Simulation summary

| Crystal | Space group | System | Method | Remark | Volume [Å³/atom] | experimental value |
|---|---|---|---|---|---|---|
| α-TiO | - | - | SCAN | - | 10.7 | volume 10.80 Å³/atom (diffraction) |
| NbC | F4̄3m, no. 216 | - | LDA+SOC | - | 13.6 | NbC (Fm-3m): volume 11.16 Å³/atom (diffraction) |
| wurtzite ZnSe | - | - | PBE+D3(BJ) | - | 22.9 | volume 22.39 Å³/atom (diffraction) |
| h-ScN | - | initial space group P63/mmc | DFT (PBEsol) | - | 13.1 | ScN (Fm-3m): volume 10.94 Å³/atom (diffraction) |
| 2H-MoTe₂ | - | +4.5% (0001) biaxial strain | rev-vdW-DF2 | - | 27.1 | unstrained MoTe2 (P63/mmc): volume 24.96 Å³/atom (diffraction) |
| RuZrTaN₃ | P6̄, no. 174 | - | DFT (PBEsol) | - | 11.3 | - |
| NbPb₂ScO₆ | Amm2, no. 38 | +2% (001) biaxial strain | MACE-MPA-0 (machine-learned potential) | - | 14.9 | - |
| B₂NAs | P3̄m1, no. 164 | - | GFN1-xTB (tight binding) | doubtful: it relaxed to a cell whose proportions differ from the given one's by over 8% | 10.6 | - |
| Mo₂W₃HfN₆ | P3̄m1, no. 164 | pressurized to 8 GPa | SevenNet-0 (machine-learned potential) | - | 10.3 | - |
| ZnScInO₄ | R3m, no. 160 | uniaxial strain ∥ [112̄0]: -2% | SevenNet-l3i5 (machine-learned potential) | - | 13.0 | - |
| Mg₂CaAs₂ | P3̄m1, no. 164 | - | SevenNet-l3i5 (machine-learned potential) | - | 23.8 | volume 23.26 Å³/atom (diffraction) |
| ordered WS₀.₇₅Se₁.₂₅ | P3m1, no. 156 | +2% (0001) biaxial strain | PET-MAD-S 1.6+D3(BJ) (machine-learned potential) | - | 20.3 | - |